First-principles data

With rev-vdW-DF2, we obtain for alpha-GeS (+2% axial strain along [001] at fixed cross-section) (remark: doubtful) a hole mass (harmonic mean over directions) of 0.490 m_e. Measurements on unstrained GeS (orthorhombic layered, Pnma) find a hole mass of 1.59 m_e (along b, 77 K, ARPES).
Calculations on orthorhombic ordered GeSe0.5Te0.5 (space group #31) (applied [001]–[010] shear of +2.25%) with r²SCAN+rVV10 yield a hole mass (harmonic mean over directions) of 0.204 m_e, an energy relative to the unstrained cell of 0.556 meV/atom and a shear stress of 0.287 GPa.
With GGA-PBEsol, we obtain for cubic LiCaPbNbO6 (space group #216) (remark: doubtful) a hole mass (harmonic mean over directions) of 1.456 m_e.
With GGA-PBEsol, we obtain for orthorhombic Ag3PS4 (space group #31) a hole mass (harmonic mean over directions) of 0.760 m_e.
Calculations on rock-salt SrSe (space group Fm-3m) (+1% biaxial strain in the (001) plane) with WC yield a hole mass (harmonic mean over directions) of 0.406 m_e.
Calculations on Zn2CdWO6 (space group Imm2) with GGA-PBEsol (remark: doubtful) yield a hole mass (harmonic mean over directions) of 1.277 m_e.
Calculations on KMoS2 (space group P-1) (+2% uniaxial strain along [100]) with GGA-PBEsol (remark: doubtful) yield a hole mass (harmonic mean over directions) of 1.961 m_e.
With LAK, we obtain for BaSr2Ti3O9 (space group P4/mmm) (+3% uniaxial strain along [110]) a hole mass (harmonic mean over directions) of 1.220 m_e.
Calculations on a 2D form of ordered MoS0.5Se1.5 (+0.8% in-plane biaxial strain) with LDA yield a hole mass (harmonic mean over directions) of 0.662 m_e, an energy relative to the unstrained cell of 1.847 meV/atom and a mean in-plane stress, positive in tension of 1.199 N/m.
With GGA-PBEsol, we obtain for Cd7S5Se2 (space group R3m) (+2% uniaxial strain along [1-100]) a hole mass (harmonic mean over directions) of 0.267 m_e, an energy relative to the unstrained cell of 1.443 meV/atom and a uniaxial stress, positive in tension of 0.994 GPa.
Calculations on a 2D form of ZnTeMoO6 (same cell size and shape as CdTeMoO6) with r²SCAN (remark: doubtful) yield a hole mass (harmonic mean over directions) of 2.937 m_e.
Calculations on Ge2Si (space group Imma) with r²SCAN yield a hole mass (harmonic mean over directions) of 0.127 m_e.